DFT results

crystal; space group; case; method; remark; result; experiment
Fe3Al2Si4; Cmcm, No. 63; -; r²SCAN; -; "plasma frequency 3.2 eV; RMS Fermi speed 0.54 ×10⁶ m/s; Allen–Dynes logarithmically averaged phonon energy 29 meV; α²F(ω)/ω-weighted RMS phonon energy 33 meV; λ⟨ω²⟩ 200 meV²; median phonon energy weighted by α²F(ω)/ω 27 meV"; -
MgIn2Se2S2; R-3m; -; r2SCAN+rVV10 and r2SCAN; -; average energy of the polar longitudinal-optic modes 26 meV; -
grattarolaite (Fe3O3(PO4)); R3m; at 300 K; r2SCAN+U; -; "cutoff frequency for 50% of the phonon heat transport 75 cm-1; cutoff frequency for 90% of the phonon heat transport 206 cm-1"; -
Bi3ScO6; P2_1/c, No. 14; electrons in the conduction band; HSE06 + SOC; -; "absolute Seebeck coefficient S(T = 600 K) at doping level N = 1e+18 cm⁻³ -553 μV/K; absolute Seebeck coefficient S(T = 600 K) at doping level N = 1e+19 cm⁻³ -358 μV/K; absolute Seebeck coefficient S(T = 600 K) at doping level N = 1e+20 cm⁻³ -188 μV/K; absolute Seebeck coefficient S(T = 600 K) at doping level N = 1e+21 cm⁻³ -115 μV/K"; -
bodieite (Bi2(SO4)(TeO3)2); -; mobile holes (h⁺); r2SCAN + SOC; The holes are so heavy that they may hop rather than move in bands, which the calculation assumes; "absolute Seebeck coefficient S(T = 300 K) at doping level N = 1e+18 cm⁻³ 696 μV/K; absolute Seebeck coefficient S(T = 300 K) at doping level N = 1e+19 cm⁻³ 498 μV/K; absolute Seebeck coefficient S(T = 300 K) at doping level N = 1e+20 cm⁻³ 307 μV/K; absolute Seebeck coefficient S(T = 300 K) at doping level N = 1e+21 cm⁻³ 146 μV/K"; -
In2MoO6; P42/mnm; -; r²SCAN; -; "Fröhlich α (electrons) 1.74; electron polaron binding energy Ep 135 meV; polaron mass for electrons 0.97 m₀; Fröhlich polaron coupling constant for holes 2.89; hole-polaron binding energy Eb 230 meV; polaron mass for holes 3.8 m₀"; -
TlSe-type In0.5Ga0.5Te; I4/mcm, No. 140; -; HSE06 + SOC; -; "S (undoped, τ ∝ 1/DOS, 300 K) 69 μV/K; S (undoped, τ ∝ 1/DOS, 600 K) 41 μV/K; S (undoped, τ ∝ 1/DOS, 900 K) 27 μV/K"; -
Ag3AsS3; R3c, No. 161; mobile holes (h⁺); HSE06 + SOC; -; "absolute Seebeck coefficient S(T = 300 K) at doping level N = 1e+18 cm⁻³ 417 μV/K; absolute Seebeck coefficient S(T = 300 K) at doping level N = 1e+19 cm⁻³ 225 μV/K; absolute Seebeck coefficient S(T = 300 K) at doping level N = 1e+20 cm⁻³ 74 μV/K"; -
YMnTeO6; C2/c; at 300 K; r2SCAN+U; -; "κL along a 8.4 W m⁻¹ K⁻¹; κph ∥ b 8.7 W m⁻¹ K⁻¹; lattice part of the thermal conductivity along c 6.8 W m⁻¹ K⁻¹"; -
chalcopyrite BeSiN2; I-42d, No. 122; -; r²SCAN; -; "vibrational free energy at 50 K 118 meV atom⁻¹; vibrational free energy at 100 K 118 meV atom⁻¹; vibrational free energy at 200 K 116 meV atom⁻¹; vibrational free energy at 298 K 111 meV atom⁻¹; vibrational free energy at 600 K 70 meV atom⁻¹; vibrational free energy at 1000 K -32 meV atom⁻¹"; -
ScIn(AsO4)2; I-4m2, No. 119; -; r²SCAN; -; "maximum longitudinal piezoelectric coefficient e33* 0.18 C/m²; largest longitudinal piezoelectric charge coefficient 1.2 pC/N; maximum shear piezoelectric response d_shear 3.5 pC/N; hydrostatic piezoelectric strain coefficient (magnitude) 0.0 pC/N; maximum longitudinal piezoelectric voltage coefficient 12.0 mV m/N; highest electromechanical coupling constant K² (thickness mode) 0.1 %"; -
BaIrP; P2_13, No. 198; -; HSE06 + SOC; -; "undoped electrical conductivity over relaxation time at 300 K 110 ×10¹⁸ per Ω m s; undoped electrical conductivity over relaxation time at 600 K 110 ×10¹⁸ per Ω m s; undoped electrical conductivity over relaxation time at 900 K 110 ×10¹⁸ per Ω m s"; -
alpha-BeI2; Ibam; at 600 K; r2SCAN+rVV10; -; lattice part of the thermal conductivity along c 1.6 W m⁻¹ K⁻¹; -
CaNiO3; P6_3mc, No. 186; -; r2SCAN+U + SOC; -; "undoped conductivity σ along lattice vector a divided by scattering time τ at 900 K 0.00053 ×10¹⁸ per Ω m s; intrinsic c-axis conductivity normalised by the relaxation time τ at 900 K 0.00034 ×10¹⁸ per Ω m s"; -
Sn2(PO4)Cl; Ama2; electrons; r2SCAN + SOC; -; "absolute Seebeck coefficient S(T = 300 K) at doping level N = 1e+18 cm⁻³ -514 μV/K; absolute Seebeck coefficient S(T = 300 K) at doping level N = 1e+19 cm⁻³ -319 μV/K; absolute Seebeck coefficient S(T = 300 K) at doping level N = 1e+20 cm⁻³ -146 μV/K; absolute Seebeck coefficient S(T = 300 K) at doping level N = 1e+21 cm⁻³ -47 μV/K"; -
cubic antiperovskite Ca3GeO; Pm-3m, No. 221; -; HSE06 + SOC; -; "undoped electrical conductivity over relaxation time at 300 K 0.00030 ×10¹⁸ per Ω m s; undoped electrical conductivity over relaxation time at 600 K 0.058 ×10¹⁸ per Ω m s; undoped electrical conductivity over relaxation time at 900 K 0.44 ×10¹⁸ per Ω m s"; -
Sr2LuRuO6; P2_1/c, No. 14; -; r²SCAN; -; "rms displacement u_rms of Ru along [100] at T = 298 K 0.052 Å; Ru rms displacement from equilibrium along b, ⟨u_b²⟩^(1/2), at 298 K 0.052 Å; u_rms,∥c(Ru, 298 K) 0.053 Å; rms displacement u_rms of O along [100] at T = 298 K 0.086 Å; O rms displacement from equilibrium along b, ⟨u_b²⟩^(1/2), at 298 K 0.090 Å; u_rms,∥c(O, 298 K) 0.088 Å"; -
BaSr2(AsO4)2; R-3m; electrons; HSE06 + SOC; -; "maximum S²σ/τ at 300 K 2.6 ×10¹⁰ W/(m K² s); maximum S²σ/τ at 600 K 7.3 ×10¹⁰ W/(m K² s); maximum S²σ/τ at 900 K 13 ×10¹⁰ W/(m K² s)"; -
Ba2Ni3O8; C2/m, No. 12; at 600 kelvin; r2SCAN+U; -; "force from third-order IFCs as % of that from second-order IFCs at classical thermal displacements 20; percent of heat-carrying phonon scattering due to four-phonon processes 6; wave-like tunneling share of κL in percent 8"; -
Pd23Pt6Sb; I4/mmm, No. 139; -; r²SCAN; -; average volume per atom 15.8 Å³/atom; -
Sr2ZnGe2OS6; P-42_1m, No. 113; electrons in the conduction band; r2SCAN + SOC; -; "maximum S²σ/τ at 300 K 3.9 ×10¹⁰ W/(m K² s); maximum S²σ/τ at 600 K 11 ×10¹⁰ W/(m K² s); maximum S²σ/τ at 900 K 20 ×10¹⁰ W/(m K² s)"; -
LaAgO3; Pbcm, No. 57; -; r²SCAN; -; static εr 14.4; -
apatite-type Sr10(PO4)6S; -; -; r²SCAN; -; highest LO frequency of the IR-active modes 1112 cm-1; -
Ca2ZrIr3; P6_3/mmc, No. 194; -; PBEsol + SOC; -; "ΔSC 1.8 meV; relative spread of the superconducting gap 76 %; λL 120 nm; superconducting coherence length 12 nm; electronic specific heat coefficient γ including electron-phonon enhancement 29 mJ/(K² mol of formula units); spin-summed Fermi-level DOS 0.89 per eV per atom"; -
US2O9; P-1, No. 2; -; r²SCAN; -; "computed smallest valence-to-conduction band separation at the same k-point 2.75 eV; computed band gap with SOC 2.31 eV"; -
Ag2Mo3Te3O16; C2, No. 5; -; r²SCAN; -; max. electronic part of the linear EO coefficient r 1.59 pm/V; -
SrRuTeO6; P312, No. 149; at 300 kelvin; r²SCAN; -; "frequency at 50% cumulative lattice thermal conductivity for 100 nm grains 74 cm-1; frequency at 90% cumulative lattice thermal conductivity for 100 nm grains 181 cm-1"; -
zircon-type SmAsO4; -; -; r²SCAN; -; "mean phonon frequency ⟨ω⟩ for Sm atoms 148 cm-1; mean phonon frequency ⟨ω⟩ for As atoms 340 cm-1; mean phonon frequency ⟨ω⟩ for O atoms 455 cm-1"; -
CuRh2Se4; Fd-3m, No. 227; -; r²SCAN; -; "plasma frequency 2.0 eV; RMS Fermi speed 0.18 ×10⁶ m/s; spin-summed Fermi-level DOS 0.86 per eV per atom; electron–phonon coupling constant λ 0.83; electron-phonon coupling parameter for transport 0.83; phonon energy at which the cumulative transport electron-phonon coupling reaches half its total 12 meV"; electron–phonon coupling constant = 0.64 (cubic spinel, ceramic, by McMillan's formula, specific heat and Tc)
Sc2RuAl3; P6_3/mmc, No. 194; -; r²SCAN; without LO-TO splitting; highest phonon wavenumber at q = 0 (without LO–TO splitting) 477 cm-1; -
VFeRuAl; F-43m, No. 216; -; r²SCAN; without LO-TO splitting; highest phonon wavenumber at q = 0 (without LO–TO splitting) 367 cm-1; -
Ba2GaSbO; P2_1/m, No. 11; -; r2SCAN+rVV10; -; "mean onsite force constant of the barium atoms 71 N/m; mean onsite force constant of the gallium atoms 115 N/m; mean onsite force constant of the antimony atoms 72 N/m; mean onsite force constant of the oxygen atoms 109 N/m"; -